With r2SCAN+rVV10, we obtain for Nb₂O₃F₃ (P3̄m1, No. 164) a modulus of rigidity of 54 GPa and a modulus of elasticity of 136 GPa.
Calculations on TiVB₄ (P6/mmm, No. 191) with r2SCAN yield a modulus of rigidity of 264 GPa and a modulus of elasticity of 601 GPa.
Calculations on NaAgGaAlO₄ (P2/m, No. 10) with r2SCAN+rVV10 yield a modulus of rigidity of 61 GPa and a modulus of elasticity of 162 GPa.
With r2SCAN, we obtain for LaSmZr₂O₇ (Imma, No. 74) a modulus of rigidity of 93 GPa and a modulus of elasticity of 236 GPa.
With r2SCAN, we obtain for KMgB4 (P6/mmm) a modulus of rigidity of 80 GPa and a modulus of elasticity of 192 GPa.
With r2SCAN+rVV10, we obtain for LiMg4Pd4GeSb3 (Pmm2) a modulus of rigidity of 34 GPa and a modulus of elasticity of 88 GPa.
Calculations on Hf₂NiPdGe₂ (P4̄m2, No. 115) with r2SCAN yield a modulus of rigidity of 75 GPa and a modulus of elasticity of 192 GPa.
With r2SCAN+D4, we obtain for ZrTe₃ (P2₁/m, No. 11) a modulus of rigidity of 17 GPa and a modulus of elasticity of 43 GPa.
Calculations on ScTi₄C₄O (P4/nmm, No. 129) with r2SCAN yield a modulus of rigidity of 170 GPa and a modulus of elasticity of 409 GPa.
Calculations on TlAgAl2Si2O8 (R3) with r2SCAN yield a modulus of rigidity of 26 GPa and a modulus of elasticity of 65 GPa.
Calculations on GdBiFe₂O₆ (Pmn2₁, No. 31) with r2SCAN yield a modulus of rigidity of 77 GPa and a modulus of elasticity of 202 GPa.
Calculations on TlBiHfTiO₆ (R3m, No. 160) with r2SCAN yield a modulus of rigidity of 39 GPa and a modulus of elasticity of 105 GPa.
With r2SCAN+U, we obtain for Cs₂Ni₂Mo₃O₁₂ (P2₁3, No. 198) a modulus of rigidity of 32 GPa and a modulus of elasticity of 79 GPa.
Calculations on MnNi₇ (Fm3̄m, No. 225) with r2SCAN yield a modulus of rigidity of 104 GPa and a modulus of elasticity of 266 GPa.
With r2SCAN+rVV10, we obtain for KCa₃GaAl₂Ge₃O₁₄ (Cm, No. 8) a modulus of rigidity of 44 GPa and a modulus of elasticity of 113 GPa.
Calculations on K3C4S (P-3m1) with r2SCAN+rVV10 yield a modulus of rigidity of 25 GPa and a modulus of elasticity of 62 GPa.
Calculations on Y₄ZrN₃Cl₄ (R3̄m, No. 166) with r2SCAN+D4 yield a modulus of rigidity of 29 GPa and a modulus of elasticity of 73 GPa.
Calculations on Mo₂Tc (P3̄m1, No. 164) with r2SCAN+rVV10 yield a modulus of rigidity of 126 GPa and a modulus of elasticity of 329 GPa.
Calculations on PaMn2 (P63/mmc) with r2SCAN yield a modulus of rigidity of 64 GPa and a modulus of elasticity of 149 GPa.
With r2SCAN, we obtain for hexagonal BaCoO₃ a modulus of rigidity of 34 GPa and a modulus of elasticity of 93 GPa.
Calculations on Mn₃TiO₈ (P1̄, No. 2) with r2SCAN+U yield a modulus of rigidity of 81 GPa and a modulus of elasticity of 211 GPa.
With r2SCAN, we obtain for zinc blende MnTe a modulus of rigidity of 12 GPa and a modulus of elasticity of 34 GPa. In experiments on MnTe (F-43m), the Young's modulus is 34 GPa (film, nanoindentation on the).
With r2SCAN, we obtain for Y2Sc3O7 (C2/m) a modulus of rigidity of 104 GPa and a modulus of elasticity of 263 GPa.
Calculations on Cr₂SnO₆ (P4₂/mnm, No. 136) with r2SCAN+U yield a modulus of rigidity of 106 GPa and a modulus of elasticity of 275 GPa.
Calculations on YNb₃O₆ (P6₃22, No. 182) with r2SCAN yield a modulus of rigidity of 104 GPa and a modulus of elasticity of 261 GPa.
Calculations on DyInI₃Br (P1̄, No. 2) with r2SCAN+rVV10 yield a modulus of rigidity of 6 GPa and a modulus of elasticity of 16 GPa.
Calculations on NaPrSnSe3 (Imm2) with r2SCAN+rVV10 yield a modulus of rigidity of 24 GPa and a modulus of elasticity of 62 GPa.
Calculations on ErSiS (P3m1, No. 156) with r2SCAN yield a modulus of rigidity of 50 GPa and a modulus of elasticity of 130 GPa.
Calculations on AgAuZn2 (I-4m2) with r2SCAN yield a modulus of rigidity of 31 GPa and a modulus of elasticity of 86 GPa.
Calculations on Sr₂Mg₂As₃ (C2/m, No. 12) with r2SCAN+rVV10 yield a modulus of rigidity of 36 GPa and a modulus of elasticity of 87 GPa.
Calculations on AgScS2 (P3m1) with r2SCAN+rVV10 yield a modulus of rigidity of 17 GPa and a modulus of elasticity of 49 GPa.
With PBEsol, we obtain for Hf₂IrAl₃ (P6₃/mmc, No. 194) a modulus of rigidity of 93 GPa and a modulus of elasticity of 234 GPa.